Task: estimate the DFT-LDA result for GeSi2N4 (P21/m).
Answer: calculated smallest direct gap 3.905 eV

Task: estimate the HSE06@PBE result for Sb2SSeI2 (Pmc21).
Answer: calculated smallest direct gap 2.032 eV

Task: estimate the hybrid DFT (HSE06) result for wurtzite InN (P63mc).
Answer: calculated smallest direct gap 0.564 eV
When it is measured, the band gap is 0.7 eV (wurtzite, 298 K, approximate).

Task: estimate the revTPSS result for a slab cut parallel to the (100) plane of magnesium metasilicate (~10 Å thick, indexed on the ordered crystal's axes).
Answer: calculated smallest direct gap 3.420 eV

Task: estimate the vdW-DF-cx result for the (110) surface of Ge2N2O (Cmc21) (19.7 Å film).
Answer: calculated smallest direct gap 2.176 eV

Task: estimate the DFT (PBE) result for a (11-20) slab of ordered Mg₀.₂Zn₀.₈S₀.₈Se₀.₂ (No. 160) (3.9 Å thick layer).
Answer: calculated smallest direct gap 2.991 eV

Task: estimate the HSE06@PBE result for the (110) surface of NaGe2N3 (Cmc21) (15.1 Å film).
Answer: calculated smallest direct gap 3.449 eV

Task: estimate the PBE+D3(BJ) result for ordered W₀.₇₅Mo₀.₂₅S₂ (No. 8).
Answer: calculated smallest direct gap 1.613 eV
Experiment gives W0.75Mo0.25S2 (alloy, P63/mmc) an optical gap of 1.9 eV (1 layer, reflectance contrast at room temperature).

Task: estimate the PBE0@PBE result for corundum-type indium(III) oxide (No. 167).
Answer: calculated smallest direct gap 3.114 eV
In the lab, In2O3 (cubic, Ia-3) shows a band gap of 2.8 eV.

Q: What does PBE0@PBE give for the (001) surface of rock-salt AgCl (Fm-3m) (16.3 Å film)?
A: The calculated smallest direct gap is 4.628 eV.
Experiment gives bulk AgCl (Fm-3m) a smallest direct gap of 5.15 eV.

Task: estimate the DFT (PBE) result for an ultrathin sheet of Sn₂PtS₃Se₃ (No. 8) (1 monolayer).
Answer: calculated smallest direct gap 1.301 eV

Q: What does PBE0@PBE give for BZO (No. 140)?
A: The calculated smallest direct gap is 5.745 eV.
As measured, BaZrO3 (cubic perovskite, Pm-3m) has a smallest direct gap of 4.89 eV (UV-visible transmittance).

Task: estimate the DFT (r2SCAN) result for an ultrathin sheet of tin(II) telluride (No. 166) (3 layers thick) (remark: doubtful: the gap is so narrow that the bands may be crossed or inverted).
Answer: calculated smallest direct gap 0.213 eV
Experimentally, SnTe (ferroelectric distorted rock salt, 1 unit cell thick, Fm-3m) has a band gap of 1.5 eV (few layers, film, 0.63 nm, (001) face, 4.7 K, scanning tunneling spectroscopy).

Q: What does hybrid DFT (HSE06) give for a slab cut parallel to the (11-20) plane of magnesium silicon arsenide (thickness: approx. 10 Å, indexing: ordered cell, substitution: Sb for outermost As)?
A: The calculated smallest direct gap is 0.833 eV.

Task: estimate the HSE06+D3(BJ) result for a (101) slab of bismuth oxyselenide (No. 139) (3.7 Å thick layer).
Answer: calculated smallest direct gap 2.786 eV

Task: estimate the HSE06@PBE result for a (11-20) slab of B₂NP (No. 160) (8.7 Å thick layer).
Answer: calculated smallest direct gap 1.944 eV